Calculated properties

Calculations on VHfSi [P6̄2m] with r2SCAN+rVV10 yield a calculated band gap of 0.0 eV.

With DD-r2SCANH, we obtain for K2SrPbI6 [Fm-3m] a calculated direct gap E_g,dir of 4.979 eV.

Calculations on Pd8Cu [I4/mmm] with r2SCAN yield a unit-cell parameter a of 8.232 angstrom, a length of lattice vector c of 3.873 angstrom, a density ρ of 11.58 g/cc and an average nearest-neighbour interatomic distance of 2.702 angstrom.

As measured, unstrained GaN (P63mc) has a volume of 11.52 Å³/atom (diffraction). With Stillinger-Weber (force field), we obtain for zinc blende GaN (ε_[110] = -1.6%, uniaxial) a volume of 11 Å³/atom.

With r2SCAN, we obtain for Pt₃Cr [P6₃/mmc] (↑↓↑↓ spin order) a calculated band gap of 0.0 eV.

Calculations on Pd₁₂MnHf₃ [P4/mmm] with r2SCAN yield a DOS near E_F (about ±0.4 eV) of 0.319 states/eV per atom, a degree of spin polarisation around E_F of 4.71 % and a largest local spin magnetic moment μ_spin of 4.365 Bohr magnetons.

Calculations on InAg₇ [Pmmm] (using the Ag₇Al cell parameters) with PET-OMAD-S (machine-learned potential) yield a bulk modulus B of 133 GPa.

Calculations on AuPdP₂ [P3̄m1] (under 2 GPa pressure) with PBEsol yield a volume of 16 Å³/atom.

With TM, we obtain for Ga₂CdO₄ [P4̄2m] a volume of 14 Å³/atom.

With r2SCAN, we obtain for HfLi₂F₆ [P3̄1m] an arithmetic mean of the Voigt and Reuss shear moduli of 42.54 GPa, an E_Hill of 105.2 GPa, a C11 of 110.7 GPa, a C12 of 32.88 GPa and a C13 of 47.16 GPa.

Calculations on C5H9NSe3S [P1] with HSE06+D3 (remark: doubtful: two programs disagree under rVV10) yield a direction-averaged hole mass m_h (harmonic mean) of 4.451 m₀.

With HSE06, we obtain for Ga3AlBAs5 [R3m] (on the lattice of Ga3AlBP5) a calculated band gap of 1.0 eV.

With HSE06, we obtain for Ag₂Ba₃Sb₄ [C2/m] a formation energy of -0.8 eV/atom.

With SOGGA11, we obtain for NiAg₂ [P3̄m1] (remark: without LO-TO splitting) a highest-frequency Γ mode without LO–TO splitting of 201 cm⁻¹.

With r2SCAN, we obtain for InAl5P2As4 [Cm] (remark: doubtful) an effective mass of electrons of 0.33 m₀.

With BLYP, we obtain for Ni₂Pd₃La [P6/mmm] a calculated band gap of 0.0 eV.

With rev-vdW-DF2, we obtain for SnGeSSe [Pm] (+0.75% shear strain between [100] and [001]) an effective mass of electrons of 0.25 m₀.

Calculations on Li₉NS₃ [Pm3̄m] with LAK yield a volume of 13 Å³/atom.

Calculations on Cs₆H₄ClF [C2/m] with PBEsol yield a formation energy of -0.9 eV/atom.

With optPBE-vdW, we obtain for MgRb₂Cl₂Br₂ [I4/mmm] a lowest q = 0 optical phonon frequency ν_opt (minus sign if imaginary) of 48.37 cm⁻¹.

With HSE06+D3(BJ), we obtain for C8H6O4 [P-1] (at 1 GPa) a lowest q = 0 optical phonon frequency ν_opt (minus sign if imaginary) of 68.94 cm⁻¹.

With HSE06, we obtain for Ga4NP3 [P3m1] (at 12 GPa) a calculated direct gap E_g,dir of 0.219 eV.

With PBEsol, we obtain for ZnPd₂Pt₅ [I4/mmm] (under biaxial strain of -2.4% in the (100) plane) a DOS near E_F (about ±0.2 eV) of 0.973 states/eV per atom, a strain energy E_s of 14.61 meV/atom and a ⟨σ_∥⟩ (tension positive) of -7.012 GPa.

With LDA (VWN), we obtain for In₃Ni₂ [P3̄m1] (ε_[0001] = +2.4%, uniaxial) a calculated band gap of 0.0 eV.

With PBEsol, we obtain for CdSbSe₂I [C2/m] an effective mass of electrons of 0.23 m₀.

With HSE06, we obtain for GaSc₃Lu₂N₆ [Pm] a calculated band gap of 1.3 eV.

With SCAN, we obtain for InCaF₆ [Fm3̄m] (under biaxial strain of +3% in the (001) plane) (remark: doubtful: the average over energy may be far from the value at the Fermi level itself, and can even change the other way) a DOS near E_F (about ±0.2 eV) of 1.820 states/eV per atom.

Measurements on unstrained TeO2 (P212121) find a volume of 15.23 Å³/atom (diffraction). Calculations on gamma-TeO₂ [P2₁2₁2₁] (ε_[001] = -2%, uniaxial) with PET-MAD-S 1.6 (machine-learned potential) yield a volume of 16 Å³/atom.

With LDA, we obtain for Si₂Se₃ [P3̄1m] a calculated band gap of 0.0 eV.

With PBEsol+SOC, we obtain for GdAgIn [P-62m] a DOS near E_F (about ±0.2 eV) of 0.698 states/eV per atom, a largest local spin magnetic moment μ_spin of 6.765 Bohr magnetons and a largest magnitude of the atomic orbital moment μ_L of 0.086 Bohr magnetons.

Calculations on NiCo [Pm3̄m] with WC (remark: doubtful: it includes the strain energy of another functional's geometry) yield a total energy with respect to the P4/mmm structure of 168.3 meV/atom.

Calculations on Ag₅V₂ [I4/mmm] with AM05 yield a DOS near E_F (about ±0.2 eV) of 0.656 states/eV per atom.